First-principles data

PBE run on ZrNbN2 (space group P4/mmm), +0.75% uniaxial strain along [100] finished: density of electronic states g(E) within roughly 0.2 eV on either side of the Fermi level = 0.466 states/eV per atom, strain energy per atom = 0.601 meV atom⁻¹, stress along the uniaxial loading direction (positive for tension) = 2.400 GPa
PBE run on ordered W0.5Mo0.5O3 (space group P4mm), (001) biaxial strain, ε = +1.2% (remark: doubtful) finished: strain energy per atom = 4.839 meV atom⁻¹
LDA run on Li2PbMgP2O8 (space group P-3), +1.6% uniaxial strain along [11-20], other dimensions held (remark: doubtful) finished: harmonic mean of the directional hole effective masses = 4.375 mₑ
TPSS run on SnZrPb2O6 (space group P4/mmm), P = 4 GPa (remark: doubtful) finished: harmonic mean of the directional hole effective masses = 1.587 mₑ
PBEsol run on Zn2MgO3 (space group P3m1) finished: formation enthalpy = -1.9 eV atom⁻¹
PBEsol run on InAgEu6 (space group P-6m2) finished: formation enthalpy = -0.2 eV atom⁻¹
PET-OMat-S (machine-learned potential) run on ordered NiGe0.25Si0.75 (space group Pm) finished: polycrystalline shear modulus in the Voigt-Reuss-Hill approximation = 59.03 GPa, Hill Young's modulus EH = 157.2 GPa
GFN1-xTB (tight binding) run on ordered Sn0.125Si0.875 (space group P-43m), (001) biaxial strain, ε = -1% finished: volume per atom = 23 Å3/atom
HSE03 run on WSTe (space group P-3m1) finished: theoretical minimum direct band gap = 1.884 eV
r²SCAN run on ZrGa2-type Al2Ti finished: volume per atom = 16 Å3/atom [experiment: volume 16.09 Å³/atom (diffraction)]
optB88-vdW run on GaIn5As6 (space group P-4m2), P = 1.5 GPa finished: theoretical bandgap energy = 0.0 eV
PET-MAD-S 1.6 (machine-learned potential) run on NbTiN2 (space group P4/mmm), applied [110]–[001] shear of +4.5% finished: strain energy per atom = 4.675 meV atom⁻¹, τ = 3.224 GPa